Calculated properties

## orthorhombic Br$_{5}$Cu$_{2}$In$_{6}$O$_{5}$ (Pmmn)
DFT-r2SCAN results
density ρ: 5.53 g cm⁻³
energy relative to competing phases: 58 meV atom⁻¹
atomization energy per atom: 3.58 eV atom⁻¹
electronic density of states at the Fermi level N(E$_{F}$): 0.07 per eV per atom

## cassiterite (tin(IV) oxide)
DFT-r2SCAN results
modulus of rigidity: 98 GPa
Young's modulus of elasticity: 255 GPa
lab value: shear modulus 101.7 GPa, Young's modulus 233 GPa

## CsNaSn2Sb2 (P3m1)
DFT-HSE06 results
calculated smallest valence-to-conduction band separation at the same k-point: 0.56 eV

## YMnCo4 (I-4m2)
DFT-r2SCAN results
ΔE$_{f}$: -0.12 eV atom⁻¹

## monoclinic Au$_{2}$HfMgS$_{4}$ (C2/c)
HSEsol results
high-frequency dielectric constant ε$_{∞}$: 6.60
minimum optical phonon frequency at q = 0: 17 cm-1
wavenumber of the highest vibrational mode at the Brillouin zone center with TO–LO splitting: 441 cm-1

## (215)-oriented tetragonal ordered Cs$_{0.5}$Na$_{3.5}$Br surface (P4/mmm)
r²SCAN+rVV10 results
work function: 2.21 eV

## rhombohedral BiLa$_{9}$P$_{6}$S$_{2}$ (R$\bar{3}$)
r²SCAN, with independent particles results
k$_{film}$(193 nm): 2.03
film refractive index at 193 nm: 2.07
layer thickness d (OD = 3, λ = 193 nm): 52 nm

## Zn2SeS (P-4m2), temperature: 300, grain: 20
DFT-r2SCAN results
phonon thermal conductivity κ$_{ph}$ in the direction where it is highest, from the Boltzmann equation with r2SCAN at 300 K: 19.80 W m⁻¹ K⁻¹
average lattice thermal conductivity κ$_{L}$ at 300 K without isotope scattering (Boltzmann transport equation, r2SCAN): 19.85 W m⁻¹ K⁻¹
four-phonon (4ph) share of scattering among the phonons responsible for heat transport at 300 K from the Peierls–Boltzmann equation in r2SCAN: 13.8 %
thermal-conductivity-weighted median phonon mean free path at 300 K from r2SCAN BTE calculations: 279.2 nm
r2SCAN phonon thermal conductivity in the a direction at 300 K from Boltzmann transport theory: 19.80 W m⁻¹ K⁻¹
phonon thermal conductivity along b at 300 K from r²SCAN Boltzmann transport calculations: 19.80 W m⁻¹ K⁻¹

## cubic AgMgP (F$\bar{4}$3m), carriers: electrons
HSE06 with spin-orbit coupling where it matters, over all directions results
electron effective mass: 0.09 m_e

## rhombohedral B$_{4}$SZr$_{3}$ (R$\bar{3}$m)
phonons alone in r²SCAN, at 300 K results
r2SCAN electron mean free path at 300 K: 14.7 nm

## (30$\bar{3}$1)-oriented hexagonal C$_{2}$Cr$_{3}$N surface (P$\bar{6}$2m), no spin
DFT-r2SCAN results
surface energy per unit area: 3.82 J/m^2

## MgSiBP3 (Cc, No. 9), (110) facet
DFT-r2SCAN results
remark: may be polar
surface energy per unit area: 0.91 J/m^2

## hexagonal HfLi$_{2}$N$_{9}$V$_{6}$ (P6$_{3}$22)
DFT-r2SCAN results
density ρ: 6.58 g cm⁻³
energy relative to competing phases: 49 meV atom⁻¹
atomization energy per atom: 5.75 eV atom⁻¹
electronic density of states at the Fermi level N(E$_{F}$): 0.27 per eV per atom

## hexagonal CuLaO$_{2}$ (P6$_{3}$/mmc)
Slack's formula on r²SCAN's elastic constants results
phonon thermal conductivity at T = 300 K (Slack model): 1.3 W m⁻¹ K⁻¹

## orthorhombic perovskite silver metaniobate (Pbcm)
DFT-HSE06 results
V/N: 12.3 Å^3/atom
lab value: volume 12.15 Å³/atom (292 K, diffraction)

## (201)-oriented tetragonal HfRh$_{2}$Sb$_{2}$Zr surface (P$\bar{4}$m2)
DFT-r2SCAN results
remark: may be polar
surface energy per unit area: 1.92 J/m^2

## tetragonal HgMgSe$_{4}$Zn$_{2}$ (I$\bar{4}$2m)
r²SCAN+rVV10 results
V/N: 24.8 Å^3/atom

## hexagonal CTa$_{2}$Zn (P6$_{3}$/mmc)
DFT-r2SCAN results
density ρ: 12.82 g cm⁻³
energy relative to competing phases: 79 meV atom⁻¹
atomization energy per atom: 6.70 eV atom⁻¹
electronic density of states at the Fermi level N(E$_{F}$): 0.23 per eV per atom

## Cu3Ta7O19 (P21/m), temperature: 300
r²SCAN+U results
4-phonon to total scattering rate ratio τ$_{4ph}$⁻¹/τ$_{tot}$⁻¹ for heat-carrying modes (phonon BTE, r2SCAN+U, 300 K): 16.9 %
Λ$_{50}$ (r2SCAN+U phonon BTE, 300 K): 3.0 nm

## OsW2Te4 (P-1)
DFT-r2SCAN results
calculated E$_{g}$: 0.49 eV

## cubic Br$_{2}$Cl$_{2}$Ge (F$\bar{4}$3m)
r²SCAN+D4 results
ΔE$_{f}$: -0.89 eV atom⁻¹

## orthorhombic Ag$_{3}$S$_{2}$Se$_{2}$Ta (Pmn2$_{1}$)
r²SCAN+rVV10 results
ΔE$_{f}$: -0.45 eV atom⁻¹

## BeNbTe (Cmcm)
r²SCAN with the coupling to phonons results
r2SCAN Sommerfeld coefficient: 5.99 mJ/(mol K²)

## monoclinic ruthenium tetraphosphide (P2$_{1}$/c)
DFT-r2SCAN results
modulus of rigidity: 114 GPa
Young's modulus of elasticity: 276 GPa